DFT results

Within PBEsol, CsLiSnCl6 in P312 is found to have an average volume per atom of 31.4 Å3/atom.
CoAuSn6 in R-3 was studied in r²SCAN, where its average volume per atom equals 24.0 Å3/atom.
Cu6AsPS4Se4 in Amm2 was studied in PBEsol, where its average volume per atom equals 18.8 Å3/atom.
Within PBEsol, Zr3GaN in Cmcm is found to have an average volume per atom of 16.7 Å3/atom.
ordered WS0.5Te1.5 in Pm was studied in r²SCAN+D3(BJ), where its average volume per atom equals 24.7 Å3/atom.
Within MEAM (force field), Co3Cu4 in I4mm is found to have an average volume per atom of 11.6 Å3/atom.
Zn4Hf3SnO12 in P-1 was studied in r²SCAN, where its average volume per atom equals 11.2 Å3/atom.
Within r²SCAN-L, KNa2NiO2 in I4/mmm is found to have an average volume per atom of 16.1 Å3/atom.
Within PBE0, Nb2Ir2GaBi in I-42d is found to have an average volume per atom of 19.3 Å3/atom.
Within AM05, RhAsTe in P213 is found to have an average volume per atom of 19.7 Å3/atom.
Within SevenNet-0 (machine-learned potential), TaMo2 in P4/mmm is found to have an average volume per atom of 16.7 Å3/atom.
Within HSE06, AgBSe2 in I-42d is found to have an average volume per atom of 19.0 Å3/atom.
Within PET-OMat-S (machine-learned potential), ZrNbFeCo3 in R3m is found to have an average volume per atom of 13.4 Å3/atom.
Within r²SCAN, Fe8Co4Si3Ge in P-43m is found to have an average volume per atom of 11.0 Å3/atom.
RuPt4Pd in P4/mmm was studied in N12, where its average volume per atom equals 14.8 Å3/atom.
Hf5CN4 in C2/m was studied in SevenNet-l3i5 (machine-learned potential), where its average volume per atom equals 11.9 Å3/atom.
Within PET-OMAD-S (machine-learned potential), Zn3HgSe2Te2 in Cm is found to have an average volume per atom of 26.5 Å3/atom.
Experimentally, BaS3 (P21212) has a volume of 24.16 Å³/atom (diffraction). BaS3 in Aea2 was studied in PET-MAD-S 1.6+D3(BJ) (machine-learned potential), where its average volume per atom equals 28.0 Å3/atom.
Pb3MgZnSn3S8 in Cm was studied in PET-MAD-S 1.6 (machine-learned potential), where its average volume per atom equals 23.8 Å3/atom.
Ca4PdPt3In2 in P1 was studied in HSE06, where its average volume per atom equals 23.0 Å3/atom.
Within HSE06, K2TeIBr3 in Fmm2 is found to have an average volume per atom of 39.7 Å3/atom.
CoAgAl5 in Cm was studied in PBEsol, where its average volume per atom equals 15.0 Å3/atom.
Sr2CaAl7 in P-4m2 was studied in SevenNet-0 (machine-learned potential), where its average volume per atom equals 24.7 Å3/atom.
Within PET-OMAD-S (machine-learned potential), Ba2ZnPAs in P21/m is found to have an average volume per atom of 30.4 Å3/atom.